DFT results

rSCAN run on ordered Hf0.5Ti0.5O2 in I-4m2, shear strain of +0.75% between the [110] and [001] directions (remark: doubtful) finished: harmonic mean of the directional hole effective masses = 2.622 m₀
DFT-PBE run on ordered Zr0.5Ti0.5O2 in P2_1/m finished: volume = 11 Å3/atom
GFN1-xTB (tight binding) run on TaSi4Ge5 in I-4m2 finished: lowest zone-center optical phonon frequency (negative if imaginary) = 22.22 cm^-1
Vashishta (force field) run on SiO2 in Fd-3m, +1.2% uniaxial strain along [001] finished: strain energy = 0.366 meV per atom, σ_uniaxial (tensile > 0) = 0.563 GPa
DFT-PBEsol run on ordered FeSn0.25Si0.75 in R3 finished: formation enthalpy = -0.3 eV atom⁻¹
DFT (LDA) run on MoO3-II in P21/m finished: volume = 12 Å3/atom; vs experimental value: MoO3 (Pnma): volume = 12.68 Å³/atom (diffraction)
DFT-PBE run on Sn2CSi in P3m1, +1.2% axial strain in the [0001] direction finished: a-axis lattice constant = 3.901 Å, lattice parameter c = 6.679 Å, volumetric mass density = 5.236 g/cm3, average nearest-neighbor distance ⟨d_NN⟩ = 2.335 Å, shortest Si nearest-neighbour distance = 2.522 Å, longest Si bond length in the first coordination shell = 2.654 Å
DFT-PBEsol run on In2Ag2Au in Aea2, P = 4 GPa finished: volume = 20 Å3/atom
DFT-PBE run on Heusler AlCu2Zr finished: volume = 15 Å3/atom
DFT-PBEsol run on CdBe3S3Se in R3m finished: elastic constant C13 = 42.64 GPa, elastic constant C33 = 188.1 GPa, elastic constant C44 = 32.11 GPa, Hill-averaged Poisson ratio = 0.278, isotropic aggregate V_P = 5.887 km s⁻¹, speed of sound (shear waves, polycrystal) = 3.267 km s⁻¹
DFT-PBEsol run on LiMg in R-3m finished: formation enthalpy = 0.0 eV atom⁻¹
DFT (LDA) run on ordered Hf0.5Zr0.5N in P-6m2 (remark: doubtful) finished: Fermi velocity averaged over the Fermi surface = 4.650 10⁵ m/s
DFT-PBE run on CsCl-type RbI in Pm-3m finished: volume = 45 Å3/atom; vs experimental value: RbI (Fm-3m): volume = 49.21 Å³/atom (diffraction)
DFT-PBEsol run on Zn3CdMg2Te6 in P3m1 finished: harmonic mean of the directional hole effective masses = 0.301 m₀
DFT-r2SCAN run on AlW in Cmme finished: a-axis lattice constant = 3.211 Å, b lattice parameter = 4.419 Å, lattice parameter c = 8.819 Å, volumetric mass density = 11.19 g/cm3, average nearest-neighbor distance ⟨d_NN⟩ = 2.673 Å
revPBE run on HgMnBa2S4 in P4/mmm, shear strain of +4.5% between the [100] and [001] directions finished: total magnetic moment per atom = 0.5 μB per atom
DFT (LDA) run on BiSbIBr5, free-standing 2D crystal, biaxial strain ε_∥ = +2.25% finished: strain energy = 2.981 meV per atom, average in-plane stress (tensile positive) = 0.372 N/m
DFT-PBE run on NbScS3 in R-3 (remark: doubtful) finished: near-Fermi-level density of states (DOS, window half-width ≈ 0.2 eV) = 0.537 states/eV per atom
PET-OMat-S (machine-learned potential) run on Mg2PbN2 in P-3m1 (remark: without LO-TO splitting) finished: ω_max(Γ) = 454 cm^-1
DFT-PBE run on Mg2CdZnS4 in Pm finished: average nearest-neighbor distance at the 4-coordinate S site = 2.466 Å
revPBE+D3(BJ) run on wurtzite InSb in P63mc finished: bulk elastic modulus = 44 GPa; vs experimental value: InSb (zincblende, F-43m): bulk modulus = 47 GPa
DFT-PBE run on PbSi in I-4m2 finished: volume = 25 Å3/atom
DFT-PBE run on RbF in F-43m finished: volumetric mass density = 2.793 g/cm3, average nearest-neighbor distance ⟨d_NN⟩ = 2.722 Å, a-axis lattice constant = 6.287 Å, smallest separation between any rubidium atom and another atom = 2.722 Å; vs experimental value: RbF (halite type, Fm-3m): density = 3.86 g/cm³
DFT-PBEsol run on CuPt-ordered GaP0.5As0.5 finished: formation enthalpy = -0.4 eV atom⁻¹